Crystal  Space group  System  Functional  Remark  Theoretical energy band gap [eV]  measured
Fe6Co2PdNi intermetallic  No. 99  -  HSE06  -  0.00  -
C2H3P  No. 36  at 3 GPa  DD-r2SCANH  -  4.74  -
C2N2S2Se  No. 62  +1.2% biaxial strain in the (001) plane  r2SCAN+D3(BJ)  -  2.35  -
potassium tantalum niobium oxide K2TaNbO6  No. 8  +2% uniaxial strain along [001], other dimensions held  optB88-vdW  -  2.11  unstrained KTa0.5Nb0.5O3 (alloy): band gap 3.6 eV
AgNCO  No. 2  -  HSE06+D3  -  3.23  -
rutile MgF2  No. 136  -3% biaxial strain in the (001) plane, other dimensions held  LDA  -  7.25  unstrained MgF2 (P42/mnm): band gap 12.4 eV (reflectance)
Mg2GdLi intermetallic  No. 139  -  HSEsol  -  0.00  -
lead scandium bismuth oxide Pb2ScBiO6  No. 148  +1.5% uniaxial strain along [0001]  HSE12  -  3.15  -
Ga2AlAs2P  No. 156  -  MS2  -  1.21  -
In4AlAs5  Cm  -  BEEF-vdW  doubtful: the gap is so narrow that the bands may be crossed or inverted  0.09  -
cesium iron fluoride Cs2FeF5  No. 123  on the lattice of Rb2FeF5  PBEsol+DMFT  -  5.19  -
Si2C3  No. 74  on the lattice of Ge2C3  MS-PBEl  -  0.00  -
PtSn4 intermetallic  No. 68  -  rev-vdW-DF2  -  0.00  band gap 0 eV (orthorhombic PtSn4 type, metallic, no gap)
PdSn3 intermetallic  No. 59  -0.5% biaxial strain in the (001) plane  optB88-vdW  -  0.00  -
Fe6Co  R-3m  at 4.5 GPa  rVV10  -  0.00  -
Ti2Ta5 intermetallic  No. 166  +1% uniaxial strain along [11-20]  PBEsol+DMFT  -  0.00  -
Cr4AuGeC2  P-6m2  -  HISS  -  0.00  -
magnesium vanadium selenide MgVSe2  No. 12  -  HSE06  -  2.50  -
Hf4ZrSnN8  Amm2  -  HSE06  -  0.98  -
cubic CaSiO3 perovskite  -  -4.5% uniaxial strain along [001]  PBEsol+D3  -  4.10  -
C13H6F3I2N  No. 19  -  HSE06+D3  -  3.31  -
cesium silver copper bromide Cs2AgCuBr6  No. 139  +1% biaxial strain in the (001) plane  HSE06  doubtful  0.42  -
CrRh2 intermetallic  No. 139  -  HSE12s  -  0.00  -
SnZrSe2Te2  No. 8  -  LDA  -  0.00  -
calcium nitride CaN6  No. 70  -  LMBJ  -  4.76  -
rhodium bismuth selenide RhBiSe  No. 198  at 1.5 GPa  HSE06  -  0.75  -
nickel silicide NiSi  No. 59  +2.25% shear strain between [001] and [010]  N12-SX  -  0.00  unstrained NiSi (Pnma): band gap 0 eV (metallic, no gap)
VNi2Al intermetallic  No. 123  -2% biaxial strain in the (001) plane  r2SCAN+rVV10  -  0.00  unstrained VNi2Al (Heusler, Fm-3m): band gap 0 eV (a metal, no gap)
KBrF6  No. 166  -  B1WC  -  4.97  -
SrPdPO6  No. 149  -  HSE06  -  0.00  -
AsS  No. 164  -  r2SCAN0  -  0.98  AsS (realgar, P21/c): band gap 2.5 eV
ZrMn6AlIn3Sn2  No. 187  spins ferromagnetic  PBEsol  -  0.00  -